DFT results

Task: estimate the WC result for a sheet of InSbSeTe2 (+6% biaxial strain in its plane) (remark: doubtful).
Answer: ionization potential 5.54 eV

Q: What does GW (G₀W₀@PBE) give for ScGaN2 in P3m1?
A: The theoretical band gap is 2.73 eV.

Q: What does PBE+D3 give for BaSb2 in P21/m (remark: doubtful)?
A: The density of states within about 0.2 eV of the Fermi level is 0.125 states/eV per atom.

Task: estimate the DFT-PBE result for CrTaC2 in R-3m.
Answer: volume 10.1 Å³ per atom

Q: What does r2SCAN+D3(BJ)+SOC give for Cs2AgInCl6 double perovskite in Fm-3m?
A: The volume is 28.5 Å³ per atom.
In the lab, it shows a volume of 28.68 Å³/atom (213 K, diffraction).

Task: estimate the DFT-r2SCAN result for rock-salt GeS.
Answer: volume 19.6 Å³ per atom
Measurements on GeS (Pnma) find a volume of 20.54 Å³/atom (diffraction).

Q: What does PET-MAD-S 1.6 (machine-learned potential) give for InN (uniaxial strain ∥ [0001]: -0.5%)?
A: The lowest optical phonon at the zone centre (negative if imaginary) is 87.68 cm⁻¹.

Q: What does DFT (LDA) give for Si4GeC3 in P-43m ((110) plane strained biaxially by -1%) (remark: doubtful)?
A: The density of states within about 0.2 eV of the Fermi level is 0.108 states/eV per atom.

Q: What does PW91 give for RbTl2Bi in Fm-3m (+0.8% biaxial strain in the (001) plane)?
A: The density of states within about 0.2 eV of the Fermi level is 0.180 states/eV per atom and the mean Fermi velocity is 5.607 10⁵ m/s.

Task: estimate the DFT-r2SCAN result for InPS4 in I-4.
Answer: mean electron effective mass 0.43 electron masses

Q: What does DFT-PBEsol give for Ca4Mg7Zn in Amm2?
A: The formation energy is -0.12 eV per atom.

Q: What does DFT-PBE give for Mg2CuO3 in Immm (uniaxial strain ∥ [010]: +1.6%)?
A: The density of states within about 0.2 eV of the Fermi level is 0.460 states/eV per atom, the spin polarisation near the Fermi level is -81.51 %, the largest spin moment on one atom is 0.593 μB, the energy relative to the unstrained cell is 0.859 meV/atom and the uniaxial stress, positive in tension is 2.362 GPa.

Q: What does PET-OMat-S+D3(BJ) (machine-learned potential) give for ZnGeN2 in R3m (in the unit cell of ZnSiN2) (remark: without LO-TO splitting)?
A: The highest zone-center phonon frequency is 842 cm⁻¹.
Measurements on unstrained ZnGeN2 (Pna21) find a highest zone-centre phonon of 785.9 cm⁻¹ (single crystal, polarized micro-Raman).

Q: What does DFT-PBEsol give for In2MnPbTe4 in I-42m?
A: The formation energy is -0.10 eV per atom.

Q: What does rev-vdW-DF2 give for SnGeO2 in Pmn21?
A: The formation energy is -1.31 eV per atom.

Task: estimate the PET-MAD-S 1.6 (machine-learned potential) result for Sn3C2Ge in P3m1 ((0001) plane strained biaxially by -2.4%).
Answer: volume 18.9 Å³ per atom